DFT results

1. NiAl(10-10) surface (#166), film thickness 6.3 Å: r²SCAN theoretical energy gap 0.00 eV [measured: bulk NiAl (CsCl structure, Pm-3m): band gap = 0 eV (metallic, no gap)]
2. wurtzite InAs(10-10) surface, film thickness 15.1 Å: r²SCAN theoretical energy gap 0.62 eV [measured: InAs (wurtzite, P63mc): band gap = 0.48 eV (nanostructure, 10 K, polarized photocurrent spectroscopy)]
3. Cu (Fm-3m), (110) surface, 7.5 Å film: LDA (VWN) theoretical energy gap 0.00 eV [measured: bulk Cu (Fm-3m): band gap = 0 eV (a metal, no gap)]
4. MgO(001) surface, film thickness 8.4 Å: PBE+D3 theoretical energy gap 3.86 eV [measured: bulk MgO (Fm-3m): band gap = 7.7 eV (approximate)]
5. In2O3 (#60): GGA-PBEsol theoretical energy gap 0.66 eV [measured: In2O3 (Ia-3): optical gap = 3.75 eV (direct, undoped)]
6. BN, sheet: HSE theoretical energy gap 5.63 eV
7. Ca3MgF8 (#71): HSE06@PBE theoretical energy gap 8.83 eV
8. CuSn3O4, 2D sheet: PBE+D3 theoretical energy gap 0.00 eV
9. ordered Cd0.5Zn0.5O(11-20) surface (#160), film thickness 5.1 Å: PBEsol+D3 theoretical energy gap 1.17 eV
10. scheelite-type BaWO4: HSE06@PBE theoretical energy gap 6.43 eV
11. BiAsO4(001) surface (#88), film thickness 11.6 Å: PBE+D3 theoretical energy gap 2.49 eV
12. SnSi3 (P3): HSE06@PBE theoretical energy gap 0.80 eV
13. CaH2O2 (#164), 2D sheet, N = 2 layers: PBE0@PBE theoretical energy gap 6.07 eV
14. Ta2NbMoCo12 (#44): GGA-PBE theoretical energy gap 0.00 eV
15. NiAgIn4 (#97): LDA theoretical energy gap 0.00 eV
16. ZrSiTe (P4/nmm), sheet, 1 layer: HSE03 theoretical energy gap 0.00 eV
17. tetragonal ZrO2(100) surface, film thickness 7.2 Å: r2SCAN+rVV10 (remark: doubtful: the cells may differ in a second way, such as a distortion that only some of them made, so their differences needn't come from the stated change) theoretical energy gap 4.04 eV [measured: bulk ZrO2 (tetragonal, P42/nmc): band gap = 5.8 eV]
18. Hf2ZrS6 (#12): PBE+D3(BJ) theoretical energy gap 0.77 eV
19. HfWO4(010) surface (#47), film thickness 3.4 Å: GGA-PBE theoretical energy gap 0.00 eV
20. ordered Al0.25In0.125Ga0.625As (#8): HSE03 theoretical energy gap 1.34 eV
21. chalcopyrite CuTlSe2(110) surface, film thickness 8.3 Å: HSE theoretical energy gap 0.76 eV
22. orthorhombic LaTaO4: HSEsol theoretical energy gap 4.89 eV
23. thenardite (Na2SO4) (Fddd), (010) surface, 11.9 Å film: LDA theoretical energy gap 4.57 eV
24. Ti2GaAl (Pmmm), (110) surface, 6.9 Å film: GGA-PBEsol theoretical energy gap 0.00 eV